Computed values

| Formula | Space group | System | Functional | Remark | Result | lab value |
|---|---|---|---|---|---|---|
| Al5As4Sb | I-4 | - | r2SCAN meta-GGA | - | C33 110.0 GPa; C44 54.33 GPa; ν_VRH 0.254; empirically predicted hardness H_V 6.364 GPa; polycrystalline longitudinal sound velocity 5.767 km/s; polycrystalline transverse sound velocity 3.314 km/s | - |
| C6H16O14 | P-1 | under 2 GPa | HSE06+D3 | - | maximum distance from H to its first-shell neighbors 1.007 angstrom; ΔV/V_0 -5.149 % | - |
| Fe2RuNi2Cu | C2 | spins up-up-down | DFT-LDA | - | calculated band-gap energy 0.00 eV | - |
| RhAsS | Pmn21 | - | r2SCAN meta-GGA | - | median of the optical transition energies 3.346 eV | - |
| beta-zirconium monosilicide | Cmcm | - | TM | doubtful: it includes the strain energy of another functional's geometry | enthalpy of formation -1.10 eV/atom | ZrSi (phase not stated): formation enthalpy -154.81 kJ/mol (298 K) |
| TaNb2Mo2W6 | Cm | -2% (100) biaxial strain | r2SCAN meta-GGA | - | density of states N(E) averaged over approximately E_F ± 0.4 eV 0.420 states/eV per atom; ΔE vs. the undeformed cell 20.19 meV/atom; mean in-plane normal stress in the tension-positive convention -10.12 GPa | - |
| Cu2CdGeSeS3 | Cm | Cm order with 67% unlike pairs | MACE-MPA-0 (machine-learned potential) | - | average volume per atom 21.2 Å3/atom | - |
| ordered Sn0.2Si0.8C | P3m1 | - | PET-MAD-S 1.6 (machine-learned potential) | - | bulk modulus 195 GPa | - |
| Heusler TiCo2Sn | Fm-3m | - | rSCAN | - | density of states N(E) averaged over approximately E_F ± 0.2 eV 0.218 states/eV per atom; avg. Fermi velocity v_F 4.399 10⁵ m/s; electron spin polarization in an energy window around E_F 99.47 %; largest single-site spin moment (m_max) 1.198 Bohr magnetons | ordered moment 1.03 μB (for Co, Moment per Co) |
| LiVPb2O6 | R3 | - | AM05 | - | calculated direct band gap 0.328 eV | - |
| Ta4Au | I4/m | - | EAM (force field) | doubtful: it relaxed to a cell whose proportions differ from the given one's by over 8% | bulk modulus 166 GPa | - |
| Fe5PbAl4 | P4/mmm | - | GGA-PBEsol | - | density of states N(E) averaged over approximately E_F ± 0.2 eV 1.127 states/eV per atom; electron spin polarization in an energy window around E_F -72.61 %; largest single-site spin moment (m_max) 2.214 Bohr magnetons; atomic orbital magnetic moment (most magnetic element) 0.069 Bohr magnetons | - |
| Cd4ZnHgSe6 | P1 | - | r2SCAN meta-GGA | - | CBM effective mass 0.07 m0 | - |
| NiSb4Te7 | P-3m1 | - | rev-vdW-DF2 | - | average volume per atom 29.7 Å3/atom | - |
| TaVW6S12Se4 | Imm2 | - | HISS | - | net magnetization 0.08 μB per atom | - |
| BaLa5S8 | I-4 | - | HSE06 hybrid DFT | - | average volume per atom 24.4 Å3/atom | - |
| ZnNi3O4 | Pm-3n | - | CHGNet 0.3.0 (machine-learned potential) | - | lowest ω_opt(Γ) (< 0 if imaginary) -482.6 cm^-1 | - |
| Mo4GeC2P | P-6m2 | - | PET-OMat-S (machine-learned potential) | - | lowest ω_opt(Γ) (< 0 if imaginary) 82.98 cm^-1 | - |
| CaCo2Si2 | I4/mmm | - | r2SCAN meta-GGA | - | average volume per atom 14.8 Å3/atom | - |
| Sr2SiGeH12 | R-3m | -1.2% (0001) biaxial strain | r2SCAN meta-GGA | - | CBM effective mass 0.32 m0 | - |
| InSbO2 | R-3m | - | r²SCAN+D3(BJ) | - | enthalpy of formation -1.39 eV/atom | - |
| ZrPt2Se6 | C2/m | -2.4% (001) biaxial strain | GW (G₀W₀@HSE06) | - | calculated band-gap energy 1.23 eV | - |
| ordered Mg0.25Hg0.75S | R3m | +2.4% (0001) biaxial strain | GGA-PBEsol | - | ΔE vs. the undeformed cell 8.624 meV/atom; mean in-plane normal stress in the tension-positive convention 2.327 GPa | - |
| K4Li2AlGaP4 | I222 | -1.5% biaxial strain in the (001) plane | mBEEF | - | calculated band-gap energy 2.26 eV | - |